Calculated properties

Q: What does DFT (r2SCAN) give for Hf3NiCu2Zn3 [P-62m]?
A: The abs. cross section per particle volume (small sphere in water, 400–700 nm) is 15 μm²/μm³ and the abs. cross section per particle volume (small sphere in water, 700–1350 nm) is 5.6 μm²/μm³.

Q: What does r²SCAN+rVV10 give for C$_5$H$_{18}$Cl$_3$N$_5$O$_3$RuS [P2$_1$]?
A: The calculated minimum vertical gap between the valence and conduction bands is 2.14 eV.

Task: estimate the DFT (r2SCAN) result for Sc$_5$ZrZn$_6$ [Cmmm].
Answer: resistivity–mean free path product along the worst axis 16.6 ×10⁻¹⁶ Ω m² and charge-current spin polarization P$_j$ -27 %

Task: estimate the DFT (r2SCAN) result for Sc$_2$AuSi$_2$ [P4/mbm].
Answer: bare intraband plasma frequency ħω_p 3.44 eV, smallest eigenvalue of the unscreened plasma frequency tensor 3.28 eV, position of the lowest plasmon resonance 15.99 eV, solar absorptivity of the opaque material 49 %, VLT (10 nm film) 26 % and width of the hyperbolic region 0.00 eV

Task: estimate the GW (G0W0@r²SCAN) result for BaS3 [P-421m].
Answer: calculated minimum vertical gap between the valence and conduction bands 3.03 eV, QP weight at the VBM 0.77, CBM quasiparticle weight Z 0.79, calculated band gap with SOC 3.01 eV and calculated minimum direct band gap with spin-orbit coupling 3.01 eV
In experiments on BaS3 (P-421m), the optical gap is 2.6 eV (give or take 0.1, at room temperature, from a Tauc plot of transmittance, on a polycrystalline film).

Task: estimate the DFT (r2SCAN) result for Li2BaCaAs2 [P-3m1].
Answer: volume per atom 23.6 Å³ per atom

Q: What does DFT (r2SCAN) give for HfZr$_6$Zn$_5$ [Immm]?
A: The Hf 5d PDOS per atom integrated over occupied states is 3.3, the DOS-weighted average of E − E$_F$ over occupied Hf 5d states is -1.35 eV, the Zr 4d PDOS per atom integrated over occupied states is 3.4, the DOS-weighted average of E − E$_F$ over occupied Zr 4d states is -1.50 eV, the Zn 3d PDOS per atom integrated over occupied states is 9.9 and the DOS-weighted average of E − E$_F$ over occupied Zn 3d states is -7.10 eV.

Task: estimate the DFT (r2SCAN) result for Hf6CrAl2 [P-62m].
Answer: plasma energy ħω_p 1.96 eV, RMS Fermi velocity 2.00 ×10⁵ m/s, product of electrical resistivity ρ and carrier mean free path λ 28.0 ×10⁻¹⁶ Ω m², ω$_p$,min 1.40 eV, Drude plasma energy (maximum over directions) 2.76 eV and resistivity scaling figure of merit ρλ for the best axis 15.0 ×10⁻¹⁶ Ω m²

Q: What does DFT (r2SCAN) give for Zr$_6$PtAs$_2$ [P$\bar{6}$2m]?
A: The bulk modulus is 134 GPa.

Q: What does r²SCAN+U give for Li$_2$MgMnF$_6$ [R3]?
A: The μ$_{0M}$ is 0.56 T.

Q: What does DFT (r2SCAN) give for Ca2RhPt3 [R-3m]?
A: The volume per atom is 18.3 Å³ per atom.

Q: What does r²SCAN+U give for quadruple perovskite TbCu₃Fe₄O₁₂?
A: The distance between the nearest copper and oxygen atoms is 1.87 Å, the distance between the nearest iron and oxygen atoms is 1.99 Å and the distance between the nearest terbium and oxygen atoms is 2.57 Å.

Q: What does r²SCAN + SOC give for FeSnSbO$_6$ [P$\bar{3}$1c]?
A: The MAE/V is -0.30 MJ/m³ and the MAE is -0.19 meV per magnetic atom.

Task: estimate the DFT (r2SCAN) result for TlSCN [Pbcm].
Answer: m*$_h$,b 0.57 m_e, effective mass of holes in the a direction 0.75 m_e and c-axis hole effective mass 0.95 m_e

Q: What does DFT (r2SCAN) give for Cs$_2$LiRhH$_6$ [P$\bar{3}$m1]?
A: The bulk modulus is 18 GPa.

Task: estimate the r²SCAN+rVV10 result for C$_6$H$_5$NO$_5$S [P$\bar{1}$].
Answer: bandgap pressure coefficient α$_P$ 38.5 meV/GPa, calculated slope of E$_g$ versus the natural logarithm of volume -0.73 eV, calculated a$_V$ (lowest direct gap) -0.75 eV and bulk modulus of elasticity 18.9 GPa